At the PBEsol level, orthorhombic Fe3PtPdNi (010) (space group No. 38) (d_slab = 7.4 Å) shows a N(E) within ~0.2 eV of E_F of 0.911 states/eV per atom, a spin polarization near the Fermi level of -69.71 % and a largest local spin magnetic moment μ_spin of 3.009 μB.
At the PET-MAD-S 1.6+D3(BJ) (machine-learned potential) level, a neutral missing Se atom in trigonal Sn2GeSe6 (space group No. 162) (27-atom supercell, referenced to the pure elements) shows a formation enthalpy of 1.1 eV.
According to PBE+D3(BJ), a freestanding sheet of trigonal InGaS2 (space group No. 164) (1-layer) has a cleaving energy of 0.3 J m⁻².
At the PBEsol level, monoclinic FeNi3B4 (space group No. 6) shows a mean atomic volume of 8 A^3/atom.
According to WC, a neutral missing Mg atom (site 3 of 3) in trigonal MgZnO2 (space group No. 156) (36 atoms/cell) (remark: doubtful: the moment doesn't fit the electron count, so bands are partly filled on this k-mesh) has a theoretical maximum bandgap in the neighbourhood of the Fermi energy of 1.879 eV and a theoretical ε(lowest unoccupied) − ε(highest occupied) of 0.000 eV. In the lab, MgZnO2 (alloy, P63mc) shows a band gap of 4.5 eV (film).
According to PBEsol, a neutral missing K atom in tetragonal K2PdH4 (space group No. 139) (35 atoms/cell) has a mean radial shift ⟨Δr⟩ of the defect's first neighbours (negative if inward) of 0.015 Å and a largest displacement magnitude among host-lattice atoms of 0.119 Å.
At the PBEsol level, rhombohedral ZrTaCN (11-20) (space group No. 160) (d_slab = 9.6 Å) shows a theoretical band gap of 0.0 eV.
At the r²SCAN+rVV10 level, Se on the Te site (site 3 of 5) in triclinic Bi2Sb4Te9 (space group No. 2) (1 out of 18) (remark: doubtful: it includes the strain energy of another functional's geometry) shows a ΔE_sub of -0.2 eV.
At the PBE level, monoclinic Ti2CuAl3 (space group No. 8) shows a N(E) within ~0.2 eV of E_F of 0.745 states/eV per atom.
At the RPBE+D3 level, hexagonal zinc telluride (10-10) (space group No. 186) (d_slab = 11.3 Å) shows an E_vac − E_CBM of 3.4 eV. As measured, ZnTe (F-43m) has an electron affinity of 3.5 eV (approximate value).
At the PBEsol level, the (10-10) surface of 4H-ZnSe (space group P63mc) (3.4 Å film) shows an IP of 5.8 eV. When ZnSe (F-43m) is measured, the ionisation energy is 6.82 eV (vacuum-cleaved surface).
According to PBE, monoclinic Al2GeSiO7 (010) (space group No. 8) (d_slab = 7.9 Å) has an E_vac − E_CBM of 4.5 eV.
According to r2SCAN, tetragonal In3Sn (space group No. 139) has a highest zone-center phonon frequency of the computed cell of 102.3 cm-1.
According to PBEsol, the (110) surface of anatase-type ZrO2 (space group I41/amd) (7.1 Å film) has a γ_surf of 1.7 J m⁻². Experimentally, ZrO2 (amorphous) has a mean surface energy of 0.7 J/m² (surface enthalpy, derived from experimental data).
According to PBE, cubic nickel (space group No. 225) has a N(E) within ~0.2 eV of E_F of 1.699 states/eV per atom, a mean Fermi velocity ⟨v_F⟩ of 2.770 10⁵ m/s, a spin polarization near the Fermi level of -79.73 % and a largest local spin magnetic moment μ_spin of 0.640 μB. In the lab, it shows an ordered moment of 0.6 μB (fcc, for Ni, 0 K, neutron diffraction).
At the PBEsol level, orthorhombic iron diantimonide (010) (space group No. 58) (d_slab = 6.4 Å) (remark: doubtful) shows a work function φ of 4.7 eV.
At the PBEsol level, orthorhombic RuIrNiSi6 (100) (space group No. 44) (d_slab = 5.8 Å) shows a γ_surf of 1.5 J m⁻².
According to PBEsol, rhombohedral GaBAs2 (11-20) (space group No. 160) (d_slab = 5.5 Å) has a γ_surf of 0.7 J m⁻².
At the PBEsol level, rhombohedral InCu3O2 (space group No. 166) shows a N(E) within ~0.4 eV of E_F of 0.111 states/eV per atom.
At the PBE level, Mn substituting for Mo (site 2 of 2) in MoN (space group P63/mmc) (1 in 16) shows a N(E) within ~0.4 eV of E_F of 0.440 states/eV per atom, a spin polarization near the Fermi level of 2.44 %, a net spin magnetisation per cell of 2.741 μB and a largest local spin magnetic moment μ_spin of 3.037 μB.
According to LDA, HfZrTiN3 (space group C2) has a N(E) within ~0.4 eV of E_F of 0.377 states/eV per atom.
According to PBE+D3(BJ), trigonal vanadium(IV) selenide (space group No. 164) (remark: not the ground state) has a cell parameter a of 3.294 Å, a c-axis lattice parameter of 5.993 Å, a mass per unit volume of 6.160 g/cc, an average nearest-neighbor distance of 2.468 Å and a mean layer spacing of 5.993 Å. In experiments on it, a = 3.359, c = 6.108 Å (octahedral coordination).
According to HSE06, marcasite-type ruthenium diarsenide (100) (d_slab = 13.6 Å) (remark: doubtful: the step to a band edge, which was taken from another method's bands, may not hold here) has a work function φ of 4.9 eV.
According to r2SCAN, orthorhombic Ag4SeSO8 (space group No. 22) has an average electron effective mass of 0.42 m_0.
According to PBEsol, a neutral missing Sn atom in half-Heusler TiPtSn (24-atom supercell, referenced to the pure elements) has a formation enthalpy of 4.5 eV.
According to PBE, a neutral missing La atom in rhombohedral LaPt2Si (space group No. 166) (32 atoms/cell) has a N(E) within ~0.4 eV of E_F of 0.487 states/eV per atom.
At the r²SCAN+D3(BJ) level, Bi on the S site in a sheet of In6TeSe3S2 (1 out of 6) (remark: doubtful: it includes the strain energy of another functional's geometry) shows a ΔE_sub of 2.5 eV.
According to HSE06@PBE, a (11-20) film of InN (about 7 Å thick, with Ga for the outermost In) has an IP of 6.5 eV.
According to PBEsol, tetragonal V2CrFe (space group No. 123) has a N(E) within ~0.2 eV of E_F of 0.653 states/eV per atom, a mean Fermi velocity ⟨v_F⟩ of 2.405 10⁵ m/s, a G_VRH of 96.68 GPa, a polycrystalline Young's modulus (Hill) of 256.3 GPa, an elastic constant C11 of 456.8 GPa and an elastic constant C12 of 146.5 GPa.
At the PBEsol level, a neutral Zn-on-Ge antisite in ZnGeN2 (space group P3m1) (36-atom cell) (remark: doubtful) shows a net spin magnetisation per cell of 0.122 μB and a largest local spin magnetic moment μ_spin of 0.025 μB.
According to HSE06, trigonal GaAl2Sb3 (11-20) (space group No. 156) (d_slab = 6.6 Å) has an E_vac − E_CBM of 4.6 eV.
According to r2SCAN, orthorhombic SiGe (100) (space group No. 51) (H-capped slab of thickness 9.8 Å) has an IP of 4.7 eV.